tetragonal BaGe2As2 [P42mc]; r²SCAN+rVV10; formation energy from the elements: -0.63 eV/atom
Ba2YTaO6 [R-3]; DFT-HSE06; mean atomic volume: 15.0 Å³/atom
KLiZnSe2 [I-4m2]; G0W0 from r²SCAN; lowest direct r2SCAN+G0W0 bandgap: 3.60 eV; lowest direct bandgap relative to the fundamental bandgap (one-shot GW from r2SCAN): 0.05 eV
trigonal Sc3Zn6Li5S13 [P3m1]; DFT-r2SCAN; formation energy from the elements: -1.47 eV/atom
monoclinic Sb2C6PF9 [Pm]; r²SCAN+rVV10; formation energy from the elements: -1.64 eV/atom
trigonal V3Ba2K2F12 [P-3]; r²SCAN+U; maximum local magnetic moment: 2.19 μB; magnetisation μ0M: 0.00 T; magnetic energy difference ΔE = E_other − EFM (lowest-energy other order): -114.9 meV per magnetic atom
orthorhombic Ir4Ni [Immm]; DFT-r2SCAN; modulus of rigidity: 189 GPa; E: 479 GPa
tetragonal Mn2V3 [P4/nmm]; DFT-r2SCAN; mean atomic volume: 13.3 Å³/atom
tetragonal Zn2RaSi2 [I4/mmm]; DFT-r2SCAN; ρ_calc: 6.40 g/cc; energy above the lowest-energy combination of other phases: 23 meV per atom; E_coh per atom: 2.99 eV/atom; DOS(EF): 0.18 per eV per atom
rhombohedral LiAsF6 [R-3]; r²SCAN0; calculated E_gap: 10.21 eV
monoclinic CdS2O7 [P21]; DFT-r2SCAN; modulus of rigidity: 14.4 GPa; E: 35 GPa
triclinic CoY6I11 [P-1]; r²SCAN+U+rVV10; ρ_calc: 4.92 g/cc
tetragonal YTlCl2F2 [P4/mmm]; DFT-r2SCAN; formation energy from the elements: -2.93 eV/atom
trigonal Zr2HfSe4S2 [P-3m1]; r²SCAN+rVV10; net spin moment: 0.00 μ_B/atom
cubic PaF4 [P213]; DFT-r2SCAN; calculated E_gap: 1.10 eV
cubic Be5Pt [F-43m], compare: elements; DFT-PBEsol; volume calculated with the PBEsol functional: 8.73 Å³/atom; PBEsol formation energy: -0.476 eV/atom
orthorhombic CuCaO2Br [Cmcm]; r²SCAN+rVV10; net spin moment: 0.00 μ_B/atom
Rb2Zn(CO3)2 [R-3m]; DFT-r2SCAN; ρ_calc: 4.10 g/cc; energy above the lowest-energy combination of other phases: 35 meV per atom; E_coh per atom: 4.91 eV/atom
Nb9Se [C2/m]; DFT-r2SCAN; net spin moment: 0.00 μ_B/atom
cubic MoBaCsF6 [F-43m]; r²SCAN+U; net spin moment: 0.33 μ_B/atom
monoclinic BaB2OF6 [C2/c]; DFT-PBE; mean atomic volume: 15.2 Å³/atom
monoclinic InSe [C2/m]; DFT-HSE06; calculated E_gap: 1.29 eV [lab value: InSe (R3m): band gap = 1.22 eV (modulated reflectance at room temperature)]
tetragonal NbB [I41/amd]; DFT-r2SCAN; mean atomic volume: 11.4 Å³/atom [lab value: NbB (Cmcm): volume = 11.39 Å³/atom (diffraction)]
monoclinic NaHSe [P21/m]; DFT-r2SCAN; incompressibility: 20 GPa
LiBO2 [Cc]; DFT-r2SCAN; formation energy from the elements: -2.56 eV/atom [lab value: LiBO2 (P21/c): formation enthalpy = -1032.2 kJ/mol (298.15 K)]
CeRe5B4 [P2/m]; DFT-r2SCAN; mean atomic volume: 12.9 Å³/atom
Cs5Co2O7 [P21]; r²SCAN+U; ρ_calc: 4.33 g/cc; energy above the lowest-energy combination of other phases: 64 meV per atom
hexagonal AlIr3YCa [P-6m2]; DFT-r2SCAN; ρ_calc: 11.44 g/cc; energy above the lowest-energy combination of other phases: -3 meV per atom; DOS(EF): 0.81 per eV per atom
trigonal MoTiPbO6 [P312]; DFT-r2SCAN; net spin moment: 0.00 μ_B/atom
tetragonal GeO2 [I-4m2]; a calculation of effective masses (r²SCAN on HSE06's structure, without spin-orbit coupling); mh* along the lightest direction: 16.54 mₑ; highest hole effective mass in any crystal direction: 22.68 mₑ; hole density-of-states effective mass: 13.80 mₑ; vertical energy spacing from the valence band edge to the next band below: 0.08 eV; minimum energy spacing between the highest and second-highest valence bands near the band edge: 0.00 eV
orthorhombic TiPtSr2O5 [Pmm2]; DFT-HSE06; calculated E_gap: 1.76 eV
monoclinic RhSr2SbO6 [P21/c]; DFT-PBE; ρ_calc: 6.32 g/cc; energy above the lowest-energy combination of other phases: 47 meV per atom; E_coh per atom: 4.90 eV/atom